First-principles data

[RPBE//rev-vdW-DF2] the reaction Ru(PhEt)(chd)* + O* → Ru(PhEt)* + cyclo[CH(O)CH2CH2CHCHCH]* on Ru(10-15), PhEt: ethylbenzene, chd: 1,3-cyclohexadiene (remark: this method puts whole depositions too far uphill; a bond is so stretched that an adsorbate may be little more than its pieces): reaction energy (each species adsorbed separately) = 0.71 eV
[HSE06-D3//r²SCAN+rVV10] GeH4 adsorbed on β-Si3N4(0001) with 6.0 NH2 and 6.0 NH per nm², coverage 0.67 per nm², intact (remark: not checked against measurements): adsorption energy (negative if bound) = -0.29 eV
[scalar-relativistic PBE0] Mg–Sr pair (neutral atoms, isolated), zero of energy at infinitely separated atoms, lowest electronic state obtained (remark: not checked against measurements): interaction energy (1.1 Å apart) = 70.14 eV, interaction energy (1.2 Å apart) = 50.10 eV, interaction energy (1.3 Å apart) = 35.62 eV, interaction energy (1.4 Å apart) = 25.53 eV, interaction energy (1.5 Å apart) = 18.58 eV, interaction energy (1.6 Å apart) = 13.79 eV
[RPBE] Cl at the coherent Σ3 (112)[1-10] twin STGB of Mo (bcc), 1.37 solute atoms/nm² (remark: the same calculation in r2SCAN missed its lab check): segregation energy from its most stable site in bulk Mo (negative if bound) (most stable site) = -0.55 eV
[PBEsol] Si-substituted rutile TiO2 (1 Si_Ti per 8-f.u. cell), (001) film at +2% biaxial strain, space group C2, the ideal rutile cell's axes a ≤ b, single domain at 0 K and fixed strain (remark: the same calculation in r2SCAN+rVV10 missed its lab check; functionals disagree on how polar it is; the cell is polar, so this may be a frozen ferroelectric's response; undoped rutile TiO2 comes out much too soft): mean static permittivity = 105, static permittivity normal to the film = 118, static permittivity along a = 98.9, static permittivity along b = 98.9, static permittivity along c = 118
[HSE06 (partly with r²SCAN force constants) + T-matrix and Boltzmann transport] C (Fd-3m), point defect Sc_C, defect charge +1, conc. 1E20 cm-3, temp. 300 K, relaxation-time approx., w/o free-carrier scattering (remark: the same calculation in r2SCAN missed its lab check on dopants that give free carriers; rough, as its electronic state depends on the k-points): phonon frequency (below which 50% of the heat is carried) = 5.4 THz, phonon mean free path (below which 50% of the heat is carried) = 980 nm
[HSE06 + Boltzmann transport with a constant relaxation time] CsCl-type TlCa, after r2SCAN structural relaxation (remark: the same calculation in r2SCAN missed its lab check on Hall coefficients for a constant mean free path): ordinary weak-field Hall coefficient at 295 K (negative if electron-like) = 0.306 ×10⁻¹⁰ m³/C
[r²SCAN+rVV10] M-phase (P21/c) HfO2 (-111) film with 5 layers of metal ions and vacuum on both sides, HCl adsorbed on both faces, 1 per 44 Å² on each (remark: not checked against measurements): surface stress along the cell's 6.69 Å edge (positive if tensile) = 2.73 N/m, surface stress perpendicular to the cell's 6.69 Å edge (positive if tensile) = 2.38 N/m, magnitude of the shear surface stress along the cell's 6.69 Å edge = 0.55 N/m
[LC-ωPBE-D3(BJ)/SMD//B3LYP-D4] cleavage of the Sc–O bond by H2O2 (O–O bond retained) in water for the Sc(OH)2(H2O)-OSc(OH)2(H2O) cluster model of Sc2O3, 3 additional explicit water molecules, 1 M etchant, alternative to the lowest pathway found, incoming group binds to the metal first (remark: this method missed its lab check; the metal has fewer neighbors than in many solids, so may react far more easily than its film; the metal may hold too few waters; ωB97M-V's barriers on metals are below measured ones; forms with a further bridge, which can be much lower, were left out): Gibbs energy barrier at 25 °C (largest rise from the reactants or any minimum reached first) = 58.3 kJ/mol
[ωB97X-D3(BJ)] gaseous SnF(OH)3⁺, doublet, cation of: fluorotrihydroxotin: largest O-Sn-O angle = 117 degrees
[DD-RSH-CAM] Si, point defect Ni_i: distance from the Ni atom to its nearest neighbour, Si (charge +1) = 2.32 Å, distance from the Ni atom to its nearest neighbour, Si (charge 0) = 2.29 Å
[scalar-relativistic r²SCAN] Cr–Zn pair (neutral atoms, isolated), lowest-lying state found, rV(r)/(Z_1Z_2) in atomic units (remark: not checked against measurements): screening function (1.2 Å apart) = 0.00430, screening function (1.3 Å apart) = 0.00310, screening function (1.4 Å apart) = 0.00223, screening function (1.5 Å apart) = 0.00159, screening function (1.6 Å apart) = 0.00113, screening function (1.8 Å apart) = 0.000529
[RPBE//r²SCAN+rVV10] initially bare MgO(100), after replacing 0.7 O per nm² by 2 F each, reaction O(surface) + 2 HF(g) → 2 F(surface) + H2O(g), cell area 1.41 nm² (remark: not checked against measurements): mean reaction energy (from zero up to this coverage) = -1.15 eV
[r2SCAN] InNi2Ti2 (P42/mnm): lattice constant a = 6.888 Å, lattice constant c = 6.209 Å; vs measured: a = 6.943, c = 6.232 Å (powder, X-ray diffraction)
[r²SCAN+rVV10] a-SiN:H ([H] = 20 at.%, cell composition Si44N62H26), reaction Si-H + H2 → Si-H + H2 of one molecule with one Si-H bond, at one 1.45 Å bond picked as typical, with the attacked Si bonded to 1 H and 3 N, and the leaving H to 1 Si, before the molecule comes (remark: the glass is a bond-switching model): Bader charge of the attacked Si = 2.98 e, Bader charge of the leaving H = -0.67 e
[r²SCAN molecular dynamics] bare W(100), one impact of a neutral 8 eV He atom, incident along the normal, on a line that passes 1.08 Å from W at the top and 1.44 Å from W 1.5 Å below the top, slab at 0 K, depths below the host's highest atom, negative above it (remark: one trajectory, not a mean): gain in potential energy (at 0.7 fs) = 0.03 eV, gain in potential energy (at 4 fs) = 0.10 eV, gain in potential energy (at 7.3 fs) = 0.29 eV, gain in potential energy (at 10.7 fs) = 1.12 eV, gain in potential energy (at 14.7 fs) = 4.54 eV, gain in potential energy (at 19.2 fs) = 2.85 eV
[RPBE//rev-vdW-DF2] BHF(ads) → BF(ads) + H(ads) on the Ir(111) surface (remark: not checked against measurements): reaction energy (each species adsorbed separately) = -1.35 eV
[ωB97M-V//ωB97X-D3(BJ)] gas-phase dissociative ionization e⁻ + SnMe(NMe2)2 → Sn(NMe2)2⁺ + CH3 + 2 e⁻ (remark: not checked against measurements): thermochemical threshold energy at 0 K = 8.07 eV
[binary-encounter-Bethe (BEB) theory on Hartree-Fock orbitals with an ωB97M-V threshold] gaseous AlHI2, name: hydridodiiodoaluminium (remark: not checked against measurements): electron-impact ionization rate coefficient (Maxwellian electrons, kT = 2 eV) = 6.2e-16 m³/s, electron-impact ionization rate coefficient (Maxwellian electrons, kT = 3 eV) = 4.8e-15 m³/s, electron-impact ionization rate coefficient (Maxwellian electrons, kT = 5 eV) = 2.8e-14 m³/s, electron-impact ionization rate coefficient (Maxwellian electrons, kT = 10 eV) = 1.2e-13 m³/s
[PBEsol] wz-GaN:Ca,Zr with 16.7% Ca and 16.7% Zr as percentages of all cation sites, fully relaxed, single Ga32Ca8Zr8N48 SQS (remark: not checked against measurements): static permittivity perpendicular to c (at fixed strain) = 12.26, static permittivity along c (at fixed strain) = 15.21
[HSE06] CuAu-ordered Ga0.5Al0.5As, point defect Cu_Al, alloy with an ordered atomic arrangement (remark: may be too deep; less sure for a partly filled d or f shell; this method missed its lab check): transition level above valence band (0/-1) = 0.13 eV, transition level below conduction band (0/-1) = 1.72 eV, transition level above valence band (-1/-2) = 1.00 eV, transition level below conduction band (-1/-2) = 0.84 eV
[B2GP-PLYP-D3(BJ)//ωB97X-D3(BJ)] gas-phase dissociative ionization e⁻ + AcOnBu → nBu + OAc⁺ (rearranged) + 2 e⁻, parent molecule: butyl acetate (remark: this method's mean absolute error is over its lab check's limit): thermochemical threshold energy at 0 K = 11.33 eV
[r²SCAN+rVV10 on rescaled rev-vdW-DF2 geometries] Si-terminated PtSi(011) with one Pt atom 1.0 Å below the surface replaced by As, b < a < c setting, As relaxes off-site (remark: the same calculation in rev-vdW-DF2 missed its lab check on pure metals): substitution energy (As taken from gaseous AsH3 minus 3/2 H2, Pt returned to solid Pt) = 0.83 eV, segregation energy (from the like site 4.0 Å deep, negative if this site is favored) = -2.05 eV
[HSE06] HfSiO4 (I41/amd), Al on Si's site, charge 0, spin 1/2, about Cs symmetry, nucleus: Hf with 8 O at 2.05 to 2.29 Å, 2.2 Å from the atom with the most spin (remark: a lower, rearranged state exists; the isotropic part lacks core polarization): isotropic ¹⁷⁷Hf hyperfine coupling a = -14.3 MHz, axial ¹⁷⁷Hf hyperfine coupling b (A∥ = a + 2b) = -0.83 MHz